First-principles data

Ba2MnB2O6 (space group C2/m), spins alternating (110) planes; vdW-DF-cx; magnetic moment: 0.0 μB/atom
La$_2$FeAlO$_6$ (space group P4/mmm); mTASK; magnetic moment: 0.5 μB/atom
Fe5Pt4Co (space group P4/mmm); LDA; magnetic moment: 1.7 μB/atom
Sr$_3$CoN$_3$ (space group Cmcm); r2SCAN; magnetic moment: 0.0 μB/atom
MnRhNiAl (space group Pmmm); HISS (remark: doubtful: it relaxed to a cell whose proportions differ from the given one's by over 8%); magnetic moment: 1.3 μB/atom
MnFe2Si (space group Fm-3m), +1% biaxial strain in the (001) plane; PBEsol; magnetic moment: 0.8 μB/atom [experimental value: unstrained MnFe2Si (Fm-3m): saturation moment per atom 0.4625 μB (2 K, spontaneous magnetization)]
BaSr$_3$Ce$_2$O$_6$ (space group C2); PBEsol; magnetic moment: 0.2 μB/atom
Co$_2$Pt (space group P$\bar{3}$m1), biaxial ε$_∥$ = -1%, (0001) plane; PBEsol+SOC; magnetic moment: 1.2 μB/atom
Y$_3$Cr$_5$O$_{12}$ (space group Ia$\bar{3}$d); rev-vdW-DF2+U; magnetic moment: 0.8 μB/atom
CuZn$_5$O$_6$ (space group P3m1); PBEsol+D3; magnetic moment: 0.0 μB/atom
FePt$_2$Pd (space group Pmmm), using the FePt$_2$Ni cell parameters; WC; magnetic moment: 0.9 μB/atom
PrNi$_5$ (space group P6/mmm), biaxial ε$_∥$ = +1.6%, (0001) plane; PBEsol+SOC (remark: doubtful); magnetic moment: 0.0 μB/atom